DFT results

At the SevenNet-l3i5 (machine-learned potential) level, Ir4NbTa3 [I4/mmm, No. 139] shows a compression modulus of 274 GPa. According to HSE06@PBE, CdZn5SeTe5 [P3m1] (+2.4% biaxial strain in the (11-20) plane) has a calculated min. direct gap of 0.976 eV. At the LAK level, AlInN2 [P3m1, No. 156] ((0001) biaxial strain, ε = -0.5%) shows a volume per atom of 13.2 Å³ per atom. At the r2SCAN meta-GGA level, NiAs-type NbS [P63/mmc, No. 194] (+3% (0001) biaxial strain, out-of-plane dimension fixed) shows a calculated energy gap of 0.00 eV. According to GW (G0W0@PBEsol), beta-SiC (+0.75% axial strain in the [110] direction) has a calculated energy gap of 2.17 eV. In the lab, unstrained SiC (3C, F-43m) shows a band gap of 2.36 eV (298 K). According to GGA-PBE, SnMg2GeO6 [R3, No. 146] (keeping the Mg2TiGeO6 lattice) has a mean NN distance of 1.949 Å and a mean bond length between the Sn site and its 6 nearest neighbours of 2.066 Å. According to PBE0, rhombohedral Bi2Se3 [R-3m] (+2% biaxial strain in the (0001) plane) has a calculated energy gap of 0.96 eV. In the lab, unstrained Bi2Se3 (quintuple-layer structure, R-3m) shows a band gap of 0.3 eV (ARPES). At the GGA-PBEsol level, 4H-ZnS ((0001) biaxial strain, ε = +0.75%) shows a harmonic average of the effective mass of holes over crystal directions of 0.390 m₀, an E_strain of 0.937 meV atom⁻¹ and a mean in-plane stress σ∥ (positive = tensile) of 1.165 GPa. Measurements on unstrained ZnS (phase not stated) find a hole mass of 0.58 m_e (300 K, zincblende and wurtzite not distinguished). According to revPBE, Zn5CdS6 [P3m1, No. 156] has a volume per atom of 21.7 Å³ per atom. At the DFT-LDA level, TiSi [Cmmm] (at 2.5 GPa) shows a N(E) within ~0.2 eV of EF of 0.507 states/eV per atom. At the PBE+D4 level, Al2NP [P3m1] shows a heat of formation of -0.51 eV atom⁻¹. According to GGA-PBE, Hf3La2K2O10 [I4/mmm, No. 139] (keeping the K2La2Ti3O10 lattice) has a CBM effective mass of 0.81 m₀. At the DFT-LDA level, VScGe4 [F222, No. 22] ((010) biaxial strain, ε = -1%) shows a N(E) within ~0.2 eV of EF of 0.440 states/eV per atom. At the PET-OMat-S (machine-learned potential) level, HgMnTe2 [P-3m1] shows a compression modulus of 10 GPa. According to GGA-PBEsol, CsCl-type AgMg has a compression modulus of 73 GPa. Experimentally, it has a bulk modulus of 65.5 GPa (beta', single crystal, 300 K, from single-crystal elastic constants). According to GGA-PBE, TaLiO3 [Cmcm, No. 63] (-3% (100) biaxial strain, out-of-plane dimension fixed) has a calculated energy gap of 3.73 eV. In experiments on unstrained TaLiO3 (R3c), the band gap is 4.7 eV. According to GGA-PBE, Fe6BP [C2, No. 5] has a net spin moment of 1.48 μ_B/atom. According to DFT-LDA, LaMg7 [P4/mmm, No. 123] (+2% (001) biaxial strain, out-of-plane dimension fixed) has a density of states at the Fermi energy of 0.565 states/eV per atom. At the r2SCAN meta-GGA level, Zn8S5Se3 [P3m1, No. 156] (+2% (0001) biaxial strain, out-of-plane dimension fixed) shows a harmonic average of the effective mass of holes over crystal directions of 0.461 m₀, an E_strain of 8.184 meV atom⁻¹ and a mean in-plane stress σ∥ (positive = tensile) of 3.179 GPa. At the PW91 level, monoclinic NaOH shows a calculated min. direct gap of 3.195 eV. At the GGA-PBEsol level, Ni2Co5Fe7 [P2/m, No. 10] (+1% axial strain in the [001] direction) shows an a of 6.167 Å, a lattice constant b of 2.767 Å, a lattice parameter c of 9.176 Å, a ρ_calc of 8.679 g/cc, a mean NN distance of 2.409 Å and a distance from nickel to the closest atom in its first coordination shell of 2.400 Å. At the vdW-DF2 level, CdI2-type MgI2 ((0001) biaxial strain, ε = +1.2%) shows a harmonic average of the effective mass of holes over crystal directions of 0.607 m₀, an E_strain of 1.809 meV atom⁻¹ and a mean in-plane stress σ∥ (positive = tensile) of 0.642 GPa. According to LAK, TaNb2P3 [P-3m1] has a N(E) within ~0.2 eV of EF of 0.677 states/eV per atom. At the GGA-PBEsol level, KCrSe2 [R3m] shows a volume per atom of 22.8 Å³ per atom. According to MACE-MPA-0 (machine-learned potential), Ag5Ir5YNa [Cmm2, No. 35] (external pressure of 12 GPa) has a volume per atom of 17.7 Å³ per atom. According to GGA-PBE, NbFeSn2O6 [P4/mmm, No. 123] (remark: not the ground state) has a volume per atom of 12.7 Å³ per atom. At the GW (G0W0@PBE) level, GaAlPAs [Pmm2] (-1.6% uniaxial strain along [010]) shows a calculated min. direct gap of 1.918 eV. According to DFT-LDA, cubic Na3PSe4 [I-43m] has a calculated min. direct gap of 0.817 eV. According to GGA-PBEsol, Ti2SiGe [Pmmm, No. 47] (external pressure of 10 GPa) has a volume per atom of 13.9 Å³ per atom. According to GGA-PBE, BePbAs2 [R3m] has a volume per atom of 24.1 Å³ per atom. According to PBE+D3(BJ), Ge-I has a volume per atom of 23.4 Å³ per atom. When it is measured, the volume is 22.63 Å³/atom (diffraction). According to PET-OMAD-S (machine-learned potential), Ga3Al2P2Sb3 [R3m] has a heat of formation of -0.23 eV atom⁻¹.